First-principles data

We ran PET-OMat-S (machine-learned potential) on ScInZr$_2$N$_4$ [Cmmm] and found that its average volume per atom is 12 Å^3/atom. When Pb$_3$AsPO$_8$ [R3m] (under 8 GPa) is calculated with DFT-LDA, the average volume per atom is 13 Å^3/atom. We ran DFT (PBE) on LuYO3 [P3m1] (-1% biaxial strain in the (0001) plane) and found that its average volume per atom is 13 Å^3/atom. Experiment gives unstrained ZrC (Fm-3m) a volume of 12.98 Å³/atom (298 K, diffraction). We ran DFT (PBEsol) on zirconium carbide [P6$_3$mc] (biaxially strained by -3% in the (0001) plane) and found that its average volume per atom is 16 Å^3/atom. We ran r²SCAN+rVV10 on Ge$_2$SbInTe$_5$ [P3m1] (P3m1-type order, 20% pairs of dissimilar atoms) and found that its average volume per atom is 29 Å^3/atom. We ran DFT (PBEsol) on HfWAlC [P$\bar{6}$m2] (under 2 GPa) and found that its average volume per atom is 14 Å^3/atom. When GeSi$_3$C$_3$Sn [P3m1] (under 3 GPa) is calculated with DFT-LDA, the average volume per atom is 13 Å^3/atom. When HfNbCr$_2$Mo$_4$ [P4/mmm] is calculated with DFT (PBEsol), the average volume per atom is 15 Å^3/atom. Experimentally, SrO (Fm-3m) has a volume of 17.18 Å³/atom (diffraction). We ran r2SCAN meta-GGA on rock-salt strontium oxide and found that its average volume per atom is 17 Å^3/atom. We ran PET-OMAD-S (machine-learned potential) on TlBiI$_4$ [Cmmm] and found that its average volume per atom is 46 Å^3/atom. When Ge$_5$C [I$\bar{4}$m2] is calculated with DFT (PBEsol), the average volume per atom is 19 Å^3/atom. When ordered Si$_{0.5}$Sn$_{0.5}$ [R$\bar{3}$m] is calculated with PET-OMat-S (machine-learned potential), the average volume per atom is 28 Å^3/atom. We ran DFT (PBE) on CoAgC$_2$ [Amm2] and found that its average volume per atom is 11 Å^3/atom. Measurements on unstrained MgGeO3 (C2/c) find a volume of 10.88 Å³/atom (293 K, diffraction). When magnesium metagermanate [R32] (biaxially strained by +1.6% in the (11$\bar{2}$0) plane) is calculated with DFT (PBE), the average volume per atom is 10 Å^3/atom. We ran SevenNet-0 (machine-learned potential) on CoRu$_2$ [Fm$\bar{3}$m] and found that its average volume per atom is 14 Å^3/atom. We ran DFT (PBE) on HgGeNAs [P3m1] and found that its average volume per atom is 21 Å^3/atom. Experiment gives LiCl (Fm-3m) a volume of 17.00 Å³/atom (diffraction). When rock-salt lithium chloride is calculated with MACE-MPA-0 (machine-learned potential), the average volume per atom is 17 Å^3/atom. Measurements on CaTiO3 (Pnma) find a volume of 11.18 Å³/atom (diffraction). We ran DFT (PBE) on cubic calcium titanate [Pm$\bar{3}$m] and found that its average volume per atom is 12 Å^3/atom. When Hf$_3$Ta$_3$Al$_6$C$_{10}$ [P3m1] (under 10 GPa) is calculated with PET-OMat-S (machine-learned potential), the average volume per atom is 11 Å^3/atom. When ordered Cd$_{0.5}$Zn$_{0.5}$Se [P3m1] is calculated with rev-vdW-DF2, the average volume per atom is 27 Å^3/atom. We ran rev-vdW-DF2 on MgSnO2 [P4mm] and found that its average volume per atom is 18 Å^3/atom. We ran MACE-MPA-0 (machine-learned potential) on NiPt [P2] (ε_[001] = -1.6%, uniaxial) and found that its average volume per atom is 13 Å^3/atom. We ran PET-MAD-S 1.6 (machine-learned potential) on TaIrCo$_2$ [P4/mmm] (under 10 GPa) and found that its average volume per atom is 12 Å^3/atom. We ran DFT (PBEsol) on LuScSi$_2$O$_7$ [C2] (under 8 GPa) and found that its average volume per atom is 11 Å^3/atom.